Computed values

Compound & Symmetry & Case & Functional & Remark & Result & experiment \\
\hline
tetragonal PdZnAl4 & I422 & biaxial ε_∥ = -1.2%, (100) plane & PET-OMat-S (machine-learned potential) & - & strain energy per atom 1.807 meV atom⁻¹; average of the two in-plane principal stresses (tension taken as positive) -1.562 GPa & - \\
monoclinic InAl2N3 & Cm & biaxial ε_∥ = +2%, (010) plane & SevenNet-l3i5 (machine-learned potential) & - & strain energy per atom 9.877 meV atom⁻¹; average of the two in-plane principal stresses (tension taken as positive) 6.345 GPa & - \\
hexagonal tantalum(IV) carbide & P6_3/mmc & P = 3 GPa & DFT-PBEsol & - & atomic volume 13 Å³/atom & TaC (Fm-3m) at ambient pressure: volume = 11.04 Å³/atom (diffraction) \\
monoclinic InGaO3 & - & uniaxially strained by -1.5% along [010] & PET-OMAD-S (machine-learned potential) & - & strain energy per atom 1.900 meV atom⁻¹; σ (uniaxial, tension positive) -3.304 GPa & - \\
trigonal CdHgPCl & P3m1 & - & DFT-PBE & - & formation energy from the elements -0.3 eV/atom & - \\
tetragonal ordered Ge0.5Si0.5O2 & P-42_1m & biaxial ε_∥ = -1%, (001) plane & HSE06@PBE & - & computed direct band gap 5.095 eV & - \\
h-boron nitride & P6_3/mmc & uniaxially strained by -1.5% along [1-100] & HSE06@PBE & - & computed electronic band gap 4.8 eV & unstrained BN (hexagonal, P63/mmc): band gap = 6.4 eV (approximate) \\
Hf3ZrS7Se & Cm & - & PBE+D3(BJ) & - & atomic volume 22 Å³/atom & - \\
rhombohedral ordered In0.5Al0.5N & R3m & uniaxially strained by +0.8% along [0001] & DFT-PBE & - & strain averaged over the two transverse directions -0.177 % & - \\
monoclinic Hf4CN3 & C2/m & initial space group C2/m, form 2 & r2SCAN+rVV10 & doubtful: it includes the strain energy of another functional's geometry & formation energy from the elements -1.9 eV/atom & - \\
monoclinic YSc2InN4 & P2/m & - & DFT-PBE & without LO-TO splitting & highest phonon wavenumber at q = 0 (without LO–TO splitting) 595 1/cm & - \\
hexagonal Al4AsPTe3 & P-6m2 & - & PBE+D3(BJ) & doubtful: it includes the strain energy of another functional's geometry & formation energy from the elements 0.2 eV/atom & - \\
NaCl-type stannous selenide & - & - & DFT-PBEsol & - & atomic volume 26 Å³/atom & volume = 27.27 Å³/atom (diffraction) \\
zabuyelite (Li2CO3) & C2/c & -2.25% biaxial strain in the (100) plane & DFT-PBE & - & lowest q = 0 optical phonon frequency ν_opt (minus sign if imaginary) 102.0 1/cm; mean electronic dielectric constant ε_∞ 2.419; zero-frequency electronic refractive index (directional average) 1.555 & unstrained Li2CO3 (monoclinic, C2/c): refractive index = 1.43 (at 589 nm, lower of two listed values) \\
Y2CdS4 thiospinel & - & (001) biaxial strain, ε_∥ = +3%, ε_⊥ = 0 & DFT-PBEsol & doubtful & static dielectric constant κ 16 & - \\
rhombohedral yttrium monoaluminate & R-3c & biaxial ε_∥ = +1.5%, (0001) plane & DFT-PBEsol & without LO-TO splitting & highest phonon wavenumber at q = 0 (without LO–TO splitting) 734 1/cm & - \\
trigonal ordered In0.5Ga0.5N & P3m1 & biaxial ε_∥ = +3%, (0001) plane & MACE-MPA-0 (machine-learned potential) & - & strain energy per atom 17.58 meV atom⁻¹; average of the two in-plane principal stresses (tension taken as positive) 6.523 GPa & - \\
Sc2InAlO6 & R3 & +2% biaxial strain in the (0001) plane, other dimensions held & DFT-PBEsol & doubtful: two programs disagree under PBEsol & strain energy per atom 12.54 meV atom⁻¹ & - \\
tetragonal HfNbTi2O8 & P422 & biaxial ε_∥ = -0.8%, (100) plane & DFT-PBEsol & doubtful: the cells may differ in a second way, such as a distortion that only some of them made, so their differences needn't come from the stated change & N(E) within ~0.4 eV of E_F 0.298 states/eV per atom; near-E_F spin polarization 66.65 %; strain energy per atom 0.920 meV atom⁻¹; average of the two in-plane principal stresses (tension taken as positive) -3.113 GPa & - \\
monoclinic Na2LiAs3S6 & P2/m & - & DFT-PBE & - & formation energy from the elements -0.4 eV/atom & - \\
rhombohedral GaAl3P3As & R3m & uniaxially strained by -1.2% along [0001] & GFN1-xTB (tight binding) & - & strain energy per atom 1.185 meV atom⁻¹; σ (uniaxial, tension positive) -1.445 GPa & - \\
Ga2Al2P3As & Pm & +3.6% uniaxial strain along [100] & DFT-PBEsol & - & reciprocal of the direction-averaged inverse hole effective mass 0.213 m_e; strain energy per atom 10.16 meV atom⁻¹; σ (uniaxial, tension positive) 4.406 GPa & - \\
Cd5SeTe4 & I4/mmm & -2% uniaxial strain along [110] & DFT-PBEsol & - & strain averaged over the two transverse directions 0.512 % & - \\
tetragonal Ti5C2N3 & I4/mmm & - & revTPSS & - & N(E) within ~0.2 eV of E_F 0.327 states/eV per atom & - \\